Simulation summary

Al$_2$GaN$_3$ (No. 8) was studied in DFT-PBE, where its mean atomic volume equals 11.0 Å³ per atom.
Within DFT-PBEsol, Fe5Co4Pt (P4/mmm) is found to have a mean atomic volume of 11.5 Å³ per atom.
SiGe7 (P3m1) was studied in SCAN, where its mean atomic volume equals 22.5 Å³ per atom.
Sn$_2$AlVMn (No. 64) was studied in DFT-PBE, where its mean atomic volume equals 17.7 Å³ per atom.
Within DFT (LDA), Sn$_2$CGe (No. 160) (-1% uniaxial strain along [1-100]) is found to have a mean atomic volume of 21.7 Å³ per atom.
LaYSi$_2$O$_7$ (No. 5) was studied in SevenNet-0 (machine-learned potential), where its mean atomic volume equals 14.1 Å³ per atom.
Within PBEsol+D3, 2H-SnS$_2$ (+2% uniaxial strain along [1-100]) is found to have a mean atomic volume of 22.0 Å³ per atom.
Within DFT-PBEsol, Cu2GaAlS4 (I-4) is found to have a mean atomic volume of 18.2 Å³ per atom.
In experiments on unstrained SiC (24-layer polytype, R3m), the volume is 10.37 Å³/atom (diffraction). Within RPBE, 4H-SiC (+1.5% biaxial strain in the (0001) plane) is found to have a mean atomic volume of 11.0 Å³ per atom.
Within DFT-PBE, RuSi$_2$ (No. 225) is found to have a mean atomic volume of 15.3 Å³ per atom.
SrPbHf2O6 (Pmm2) was studied in DFT-PBEsol, where its mean atomic volume equals 13.9 Å³ per atom.
When BaTiO3 (Pm-3m) is measured, the volume is 12.86 Å³/atom (diffraction). Within DFT-PBE, cubic BaTiO3 (Pm-3m) is found to have a mean atomic volume of 13.1 Å³ per atom.
ScAl2GaO6 (R3) was studied in MACE-MPA-0 (machine-learned potential), where its mean atomic volume equals 9.8 Å³ per atom.
Within DFT-PBEsol, SnZnHgS$_4$ (No. 82) (-4.5% uniaxial strain along [110]) is found to have a mean atomic volume of 23.2 Å³ per atom.
AlInMgO$_4$ (No. 160) was studied in DFT-PBEsol, where its mean atomic volume equals 11.2 Å³ per atom.
Within DFT-r2SCAN, WPb$_2$TeO$_8$ (No. 82) is found to have a mean atomic volume of 15.2 Å³ per atom.
Measurements on PdTi (Pm-3m) find a volume of 16.08 Å³/atom (diffraction). Within AM05, B19 PdTi (No. 51) is found to have a mean atomic volume of 15.1 Å³ per atom.
Within rev-vdW-DF2, GaB$_5$N$_5$Sb (No. 156) is found to have a mean atomic volume of 10.1 Å³ per atom.
Hg$_4$PbS$_5$ (No. 44) (+1% biaxial strain in the (100) plane) was studied in DFT (LDA), where its mean atomic volume equals 25.8 Å³ per atom.
Within DFT-r2SCAN, TiZrO$_4$ (No. 166) is found to have a mean atomic volume of 10.1 Å³ per atom.
Ti4Hf4CN7 (Amm2) (at 5 GPa) was studied in SevenNet-l3i5 (machine-learned potential), where its mean atomic volume equals 10.6 Å³ per atom.
When CaSi2 (P-3m1) is measured, the volume is 22.25 Å³/atom (diffraction). EuGe2-type CaSi$_2$ (No. 164) was studied in DFT-PBE, where its mean atomic volume equals 21.6 Å³ per atom.
HfSnO4 (P4/mmm) was studied in PET-OMat-S (machine-learned potential), where its mean atomic volume equals 11.1 Å³ per atom.
AgRb$_2$PO$_4$ (No. 11) was studied in PET-MAD-S 1.6 (machine-learned potential), where its mean atomic volume equals 16.6 Å³ per atom.